First-principles data

| Compound | Symmetry | Case | Theory | Remark | Result | experiment |
|---|---|---|---|---|---|---|
| tetragonal TiSiCN | P4/mmm | - | DFT (PBEsol) | - | ρ 4.597 g/cm³; ⟨d$_{NN}$⟩ 2.072 Å; a-axis length 2.981 Å; unit-cell parameter c 4.144 Å; mean Si-site bond distance (CN = 6) 2.096 Å | - |
| cubic spinel Zn$_{2}$SiO$_{4}$ | - | - | DFT (r2SCAN) | - | m$_{e}$* 0.33 m_e | - |
| face-centered cubic Pd | - | +2.25% biaxial strain in the (001) plane | DFT (r2SCAN) | - | ρλ figure of merit for basal-plane transport 4.402 10⁻¹⁶ Ω m²; ρ$_{0λ}$ along c 4.449 10⁻¹⁶ Ω m²; strain energy per atom 3.061 meV atom⁻¹; mean in-plane normal stress in the tension-positive convention 1.151 GPa | - |
| NaN3 | R-3m | - | PET-OMat-S (machine-learned potential) | - | incompressibility 24 GPa | NaN3 (C2/m): bulk modulus = 17.56 GPa (equation of state) |
| vacancy-ordered double perovskite Rb$_{2}$SnCl$_{6}$ | Fm$\bar{3}$m | at 1.5 GPa | DFT (PBEsol) | without LO-TO splitting | ω$_{max}$(Γ) 315 1/cm | Rb2SnCl6 (Fm-3m) at ambient pressure: highest zone-centre phonon = 318.2 cm⁻¹ (single crystal, 295 K, Raman) |
| SrGa2 | P6/mmm | - | DFT (PBEsol) | - | volume 25.0 A^3/atom | - |
| HfNbC2 | P-3m1 | - | MACE-MPA-0 (machine-learned potential) | - | Voigt–Reuss–Hill shear modulus 110.7 GPa; Young's modulus (Voigt–Reuss–Hill average) 288.0 GPa; elastic constant C$_{11}$ 373.4 GPa; elastic constant C$_{12}$ 149.3 GPa; elastic constant C$_{13}$ 160.7 GPa; elastic constant C$_{33}$ 499.5 GPa | - |
| hexagonal YGa$_{2}$ | P6/mmm | -2.25% biaxial strain in the (11-20) plane | DFT (PBEsol) | - | volume 19.6 A^3/atom | unstrained YGa2 (P6/mmm): volume = 21.05 Å³/atom (diffraction) |
| trigonal GaAl$_{3}$As$_{4}$ | P3m1 | - | PW91 | - | m$_{e}$* 0.10 m_e | - |
| tetragonal TiCuAl$_{2}$ | P4/mmm | - | PW91 | without LO-TO splitting | ω$_{max}$(Γ) 372 1/cm | - |
| tetragonal ScAlN$_{2}$ | P$\bar{4}$m2 | -1.6% biaxial strain in the (001) plane | DFT (PBE) | - | strain energy per atom 4.064 meV atom⁻¹; mean in-plane normal stress in the tension-positive convention -3.177 GPa | - |
| cubic CaB$_{6}$ | Pm$\bar{3}$m | - | DFT (PBEsol) | - | incompressibility 153 GPa | bulk modulus = 170 GPa (powder, synchrotron XRD in a diamond anvil cell at room temperature) |